formula & symmetry & functional & average volume per atom [Å³/atom] & observed \\
\hline
TiNiSi & P-62m & GGA-PBEsol & 12.9 & TiNiSi (Pnma): volume 13.19 Å³/atom (diffraction) \\